As measured, unstrained InSb (F-43m) has a volume of 34.12 Å³/atom (diffraction). With MACE-MPA-0 (machine-learned potential), we obtain for InSb [#59] (+0.5% biaxial strain in the (100) plane) an atomic volume of 28 Å³ per atom.
Calculations on Hf2TiSnO8 [#71] with DFT (PBEsol) yield a hole effective mass mh* harmonically averaged over directions of 1.845 m_0.
With DFT (PBE), we obtain for InAlO3 [#12] an In-site bond length averaged over the 4 nearest neighbours of 2.124 Å.
Experimentally, unstrained GaPO4 (P3121) has a volume of 12.74 Å³/atom (293 K, diffraction). With SevenNet-0 (machine-learned potential), we obtain for α-GaPO4 [P3121] (-1.2% biaxial strain in the (0001) plane) an atomic volume of 13 Å³ per atom.
Calculations on Ba2CaHf3O9 [#164] with SevenNet-0 (machine-learned potential) yield a shear modulus (VRH average) of 89.07 GPa, a Young's modulus (Voigt–Reuss–Hill average) of 226.4 GPa, a C11 of 289.6 GPa, a C12 of 100.4 GPa, a C13 of 106.5 GPa and a C33 of 276.8 GPa.
With MACE-MPA-0 (machine-learned potential), we obtain for In4PAs2Sb [Pm] (-3% uniaxial strain along [010]) an energy difference ΔE with respect to the unstrained lattice of 4.816 meV per atom and a uniaxial stress (+ tensile, − compressive) of -1.695 GPa.
Calculations on a two-dimensional structure of TiSnSe4 (on the lattice of HfSnSe4) with DFT (r2SCAN) (remark: doubtful) yield a density of states N(E) averaged over approximately EF ± 0.2 eV of 0.196 states/eV per atom.
Calculations on Pb2ZnO3 [P4mm] with HSE06@PBE yield a computed direct gap Eg,dir of 2.546 eV.
Calculations on Cs2SnI6 double perovskite with HSEsol yield a computed direct gap Eg,dir of 0.627 eV.
With RPBE, we obtain for a sheet of MoS2 a lowest zone-center optical phonon frequency (negative if imaginary) of 271.8 cm-1.
With Vashishta (force field), we obtain for SiO2 [#180] (+1% biaxial strain in the (11-20) plane) an energy difference ΔE with respect to the unstrained lattice of 0.796 meV per atom and a direction-averaged in-plane stress σip (positive for tension) of 0.947 GPa.
With DFT (r2SCAN), we obtain for HfZrNbN3 [#156] a ΔHf of -1.7 eV per atom.
With DFT (PBEsol), we obtain for ThNi2Si2 [#139] a density of states N(E) averaged over approximately EF ± 0.2 eV of 0.567 states/eV per atom, a shear modulus (VRH average) of 80.34 GPa, a Young's modulus (Voigt–Reuss–Hill average) of 207.3 GPa, a C11 of 275.0 GPa, a C12 of 103.6 GPa and a C13 of 119.4 GPa.
Calculations on Ag6AsPS6 [#146] with DFT (PBE) yield a computed Eg of 1.1 eV.
Calculations on TaSbO5 [#10] with DFT (r2SCAN) yield a crystal density of 7.431 g/cm³, a mean NN distance of 1.940 Å, a unit cell dimension a of 6.250 Å, a b of 3.772 Å, a length of lattice vector c of 7.265 Å and a β angle of the conventional unit cell of 93.06 degrees.
Calculations on TaW2MoS8 [P-6m2] with GFN1-xTB (tight binding) (remark: without LO-TO splitting) yield a top zone-centre optical mode of 443 cm-1.